r2SCAN+D3(BJ) predicts that SnS₂ (P4₂/mnm) (remark: doubtful: it includes the strain energy of another functional's geometry) has an enthalpy of formation of -0.42 eV/atom. As measured, SnS2 (P-3m1) has a formation enthalpy of -167 kJ/mol (298 K).
GGA-PBEsol gives Ti₂AlN MAX phase an a of 2.965 Å, a length of lattice vector c of 13.53 Å, a volumetric mass density of 4.409 g/cm3, a mean nearest-neighbor separation of 2.250 Å, a shortest N–X distance (X in the first shell) of 2.062 Å and a longest center-to-vertex distance in the N coordination polyhedron of 2.062 Å. Experimentally, it has a = 2.994 Å (hexagonal H phase) and a density of 4.29 g/cm³ (H phase, from X-ray lattice parameters).
GLLB-SC predicts that Tl₂As₂TiS₆ (P3̄) has a mh* (harmonic average over directions) of 0.583 mₑ.
Stillinger-Weber (force field) predicts that CdHgTe₂ (P3m1) has a lowest ω_opt(Γ) (< 0 if imaginary) of 45.37 1/cm.
GGA-PBEsol predicts that a sheet of WAsBr (+0.5% biaxial strain in its plane) (remark: doubtful) has an electron affinity of 5.13 eV.
GW (G0W0@PBEsol) gives half-Heusler TiCoSb (-3% equibiaxial strain in (111), other strain components zero) a calculated direct band gap of 2.241 eV.
HSE gives Pb3SSe2 (Immm) a calculated direct band gap of 0.638 eV.
PET-MAD-S 1.6 (machine-learned potential) gives Ag₅F₃Cl₂ (R3̄m) (at 3 GPa) a mean atomic volume of 15.9 Å3/atom.
PW91 predicts that Mg2ScV (Pmmm) (spins ferromagnetic) has a density of states N(E) averaged over approximately EF ± 0.4 eV of 0.940 states/eV per atom, a spin polarisation near the Fermi level of 5.37 % and a largest local magnetic moment (spin contribution) of 2.204 Bohr magnetons.
r²SCAN gives Ti3Nb2VN6 (Amm2) a mean atomic volume of 9.8 Å3/atom.
HSE06@PBE gives GaAlBN3 (P3m1) a calculated band-gap energy of 4.58 eV.
GGA-PBEsol gives Sn₄Se₅S₃ (Cm) (+2% isotropic strain within the (010) plane) an effective mass of electrons of 0.30 mₑ.
RPBE predicts that ZrHfSi2 (Pmmm) has an enthalpy of formation of -0.49 eV/atom.
HSEsol predicts that a sheet of BSb has an ionization energy of 4.79 eV.
PBE+D3(BJ) predicts that In₃GaSe₄ (I4̄2m) (+1% equibiaxial strain in (001), other strain components zero) has a calculated band-gap energy of 0.00 eV.
GGA-PBEsol gives InY₃Al₂N₆ (P3m1) a volumetric mass density of 4.823 g/cm3, a mean nearest-neighbor separation of 2.065 Å, an a of 3.514 Å, a length of lattice vector c of 16.73 Å and a mean bond length between the Y site and its 4 nearest neighbours of 2.207 Å.
PET-MAD-S 1.6 (machine-learned potential) predicts that TiTa₂Nb₃N₆ (P3m1) (+0.8% isotropic strain within the (0001) plane) has an energy relative to the unstrained structure of 2.597 meV atom⁻¹ and a mean in-plane stress σ∥ (positive = tensile) of 4.776 GPa.
PBE+U gives NaLiMn2F7 (Imm2) a mean atomic volume of 14.1 Å3/atom.
GGA-PBEsol gives AlAs (Pa-3) a mean atomic volume of 20.9 Å3/atom. Experiment gives AlAs (F-43m) a volume of 22.67 Å³/atom (diffraction).
SCAN predicts that SnSiO₄ (Cmmm) has an effective mass of electrons of 0.29 mₑ.
HSE06@PBE predicts that HfSn₄S₁₀ (P3̄m1) has a calculated band-gap energy of 1.92 eV.
AM05 gives Cs₂CuSbF₆ (P4/mmm) (at 5 GPa) a mean atomic volume of 17.0 Å3/atom.
GW (G0W0@PBE) gives GeSi₃ (R3m) (-1.2% isotropic strain within the (0001) plane) a calculated band-gap energy of 0.93 eV.
PET-OMat-S (machine-learned potential) predicts that SrPd₂As₂ (I4/mmm) (+1% isotropic strain within the (001) plane) has a mean atomic volume of 20.6 Å3/atom.
PBE+D3 gives SbTe₃ (R3m) (at 4 GPa) a mean atomic volume of 29.4 Å3/atom.
GFN1-xTB (tight binding) gives In₃Ga₂AsN₆ (P3m1) a bulk modulus of 84 GPa.
GGA-PBE predicts that Cd2SnMgO4 (Pmm2) has an effective mass of electrons of 0.63 mₑ.
LDA predicts that Hg₂GeSe₄ (Fmm2) has a calculated band-gap energy of 0.37 eV. In the lab, Hg2GeSe4 (I-4) shows a band gap of 1.17 eV (powder, UV-vis diffuse reflectance).
GGA-PBE predicts that In3GaAl2N6 (Cm) (-1% biaxial strain in the (100) plane) has a longest center-to-vertex distance in the Al coordination polyhedron of 1.960 Å and a lattice strain Δd/d0 of the (100) planes of 0.845 %.
r²SCAN gives hcp Ag (P6₃/mmc) (+1% strain applied along the [0001] axis) a lowest ω_opt(Γ) (< 0 if imaginary) of 64.69 1/cm.
GGA-PBE gives Zn4InScO7 (P63/mmc) a mean atomic volume of 12.9 Å3/atom.
GGA-PBE predicts that Ni₃Zn₃Sn₂ (Pmm2) has a mean atomic volume of 15.1 Å3/atom.